First-principles data

Crystal, Space group, System, Method, Remark, Bulk modulus K [GPa], expt.
Co3Pt2Ni3, "P4mm, #99", -, EAM (force field), -, 200, -
Mo2SiGe3, Pm, -, PET-OMat-S (machine-learned potential), -, 153, -
In2GaPAs2, P3m1, -, PET-OMAD-S (machine-learned potential), -, 60, -
B4SbAs3, "P-43m, #215", -, PBE+D3, -, 119, -
Ge3Si3N8, "R-3m, #166", -, PET-OMat-S+D3(BJ) (machine-learned potential), -, 266, -
zinc-blende InBi, -, -, DFT-PBEsol, -, 36, -
SnHf2O6, "C2, #5", -, DFT-PBEsol, -, 4, -
Al4PN3, "P-43m, #215", -, DFT-PBE, -, 149, -
SnGe, "F-43m, #216", at 4 GPa, DFT (r2SCAN), -, 73, -
TiAs, "Fm-3m, #225", -, AM05, -, 128, -
B3PAsSb, "Imm2, #44", -, MACE-MPA-0 (machine-learned potential), -, 155, -
rutile WO2, -, -, DFT-PBE, -, 290, -
antiperovskite Mn3PdN, Pm-3m, -, DFT-PBEsol, not the ground state; doubtful, 127, -
Na2Se, "P6_3/mmc, #194", -, PBE+D4, -, 27, -
face-centered cubic Au, -, -, revPBE, -, 126, bulk modulus = 171 GPa (isothermal)
Au2CoSn, "P-6m2, #187", -, PET-OMat-S (machine-learned potential), not the ground state; doubtful: it relaxed to a cell whose proportions differ from the given one's by over 8%, 84, -
α-Fe, -, -, AM05, -, 216, bulk modulus = 160 GPa (bcc)
Cd2ZnS3, "P3m1, #156", -, MACE-MPA-0 (machine-learned potential), -, 54, -
zinc-blende MgSe, "F-43m, #216", -, DFT-PBEsol, -, 48, "MgSe (Fm-3m): bulk modulus = 62.8 GPa (powder, energy-dispersive X-ray diffraction under pressure)"
Mg3Zn2CdSe6, "P31m, #157", -, DFT-PBEsol, -, 53, -
Ag3BrI2, "P-3m1, #164", -, DFT-PBE, -, 36, -
PtCu2Al, "R-3m, #166", -, PET-OMat-S (machine-learned potential), -, 154, -
ZrNbSiGe, Pmm2, -, PET-OMAD-S (machine-learned potential), -, 131, -
cubic PbTiO3, "Pm-3m, #221", started as Pm-3m, DFT (LDA), -, 207, "PbTiO3 (tetragonal perovskite, P4mm): bulk modulus = 85.7 GPa (X-ray diffraction)"
SrScGa8, "C2/m, #12", -, PET-OMat-S (machine-learned potential), -, 55, -
Hg2SSe, "R-3m, #166", -, DFT-PBE, -, 60, -
MgSnO3, "Pm-3m, #221", -, PET-OMAD-S (machine-learned potential), -, 166, -
Y6SiC2Pb, "P4/mmm, #123", -, PET-OMAD-S (machine-learned potential), -, 80, -
MgPt2, Fd-3m, -, DFT (r2SCAN), -, 165, -
In3GaSe4, "P3m1, #156", -, DFT (LDA), -, 29, -
Sr2ScTaO6, "Amm2, #38", -, MACE-MPA-0 (machine-learned potential), -, 133, -
Co7Ni, "Pmm2, #25", -, MEAM (force field), -, 202, -